DFT results

MgLiBi(110) surface in F-43m (11.4 Å thick film) was studied in DFT (PBEsol) (remark: doubtful: the reference from which the result counts may be unsound), where its E_surf equals 0.39 J/m2.
Ca₂N(11-20) surface in R-3m (5.4 Å thick film) was studied in DFT (PBE), where its avg. NN distance rNN equals 2.250 angstrom, its extent of the slab's atomic coordinates along the surface normal equals 3.524 angstrom and its shortest interatomic distance equals 2.194 angstrom.
Ga₃Al₂AsSb₄(100) surface in Imm2 (4.3 Å thick film) was studied in DFT (PBEsol), where its calculated direct band gap equals 0.768 eV.
A two-dimensional (2D) nanosheet of 1T-SnSSe (3 monolayers) was studied in PBE+D3(BJ) (remark: doubtful), where its VBM depth below vacuum equals 5.67 eV.
Within HSE06@PBE, CuPt-ordered Ga₂PAs(11-20) surface (8.0 Å thick film) is found to have an E_vac − E_CBM of 3.87 eV.
The (110) surface of SnGeSeTe in P4mm (8.9 Å film) was studied in DFT (PBE) (remark: doubtful: it includes the strain energy of another functional's geometry), where its E_surf equals 0.19 J/m2.
SnSi₂O₆ in C2 was studied in DFT (PBEsol), where its lattice parameter a equals 9.201 angstrom, its b lattice parameter equals 4.869 angstrom, its lattice parameter c equals 5.686 angstrom, its theoretical density equals 3.532 g cm⁻³, its avg. NN distance rNN equals 1.662 angstrom and its lattice angle β of the conventional cell equals 90.72 °.
Within DFT (PBEsol), InBP₂(11-20) surface in R3m (7.4 Å thick film) (remark: doubtful: it includes the strain energy of another functional's geometry) is found to have an E_surf of 0.26 J/m2.
Within HSE06 hybrid DFT, a two-dimensional (2D) nanosheet of TiMoTe₂Se₂ is found to have a VBM depth below vacuum of 5.42 eV.
W₂S₃Se in Pm was studied in rev-vdW-DF2, where its lattice parameter a equals 5.547 angstrom, its b lattice parameter equals 3.206 angstrom, its lattice parameter c equals 6.565 angstrom, its theoretical density equals 8.042 g cm⁻³, its avg. NN distance rNN equals 2.436 angstrom and its lattice angle β of the conventional cell equals 106.3 °.
Within r2SCAN meta-GGA, a neutral tantalum-site vacancy (V_Ta) in TaMoC₂ in P-6m2 (cell size N_atoms = 36) is found to have an average DOS within approximately ±0.4 eV of the Fermi level of 0.430 states/eV per atom.
Within DFT (PBE), a neutral indium-on-scandium antisite (In_Sc) in ScCu₂InO₄ in P2/m (cell size N_atoms = 32) is found to have a mean radial shift ⟨Δr⟩ of the defect's first neighbours (negative if inward) of 0.056 angstrom and a largest displacement of a host atom of 0.062 angstrom.
A neutral S vacancy (site 2 of 8) in HfSn3S8 in P1 (24-atom cell) was studied in HSE06@PBE, where its calculated largest spacing between adjacent energy levels near the Fermi level equals 1.480 eV and its calculated E_gap (HOMO-LUMO) equals 1.480 eV.
Within PBE+D3, substitutional phosphorus on the selenium site (P_Se) (site 1 of 4) in SiSSe in P1 (25% P doping) is found to have a total spin magnetic moment of the cell of 1 μB and a maximum site-projected spin moment of 0.179 μB.
Within GFN1-xTB (tight binding), AlInP2 in P-4m2 is found to have an energy of mixing ΔE_mix (reference states: InP and AlP, both in space group F-43m) of -192.9 meV per atom.
Within HSE06@PBE, AlN in Fm-3m is found to have a calculated energy band gap of 6.08 eV. In experiments on AlN (adamantine, P63mc), the band gap is 6.2 eV (300 K).
A neutral bismuth-site vacancy (V_Bi) in SnBi in Imm2 (biaxial ε∥ = +2.4% on (100), 32 atoms/cell) was studied in r2SCAN meta-GGA, where its average DOS within approximately ±0.4 eV of the Fermi level equals 0.504 states/eV per atom.
Within DFT-LDA, ε-Mn is found to have a cell volume per atom of 10.1 Å^3/atom. When Mn (I-43m) is measured, the volume is 12.21 Å³/atom (298 K, diffraction).
A neutral niobium-site vacancy (V_Nb) in Nb₂AlC MAX phase in P6₃/mmc (32-site supercell, all Δμ = 0 relative to the elemental phases) was studied in DFT (PBE), where its defect formation enthalpy ΔHf equals 3.98 eV.
Within DFT (PBE), a sheet of Sn2Ge2H (with Br for the outermost H) (remark: doubtful) is found to have a work function φ of 5.79 eV.
Within MACE-MPA-0 (machine-learned potential), Zn₂SnGeO₆ in R3 is found to have a formation energy from the elements of -1.67 eV atom⁻¹.
Within DFT (PBEsol), InSn in I-4m2 is found to have a cell volume per atom of 26.5 Å^3/atom.
Within DFT (PBE), NiBi₂(001) surface in C2/m (5.5 Å thick film) is found to have an avg. NN distance rNN of 2.645 angstrom, an extent of the slab's atomic coordinates along the surface normal of 3.329 angstrom and a shortest interatomic distance of 2.552 angstrom.
Within DFT (PBEsol), MgAl2Se4 in Fd-3m is found to have a low-frequency dielectric constant of 11.8.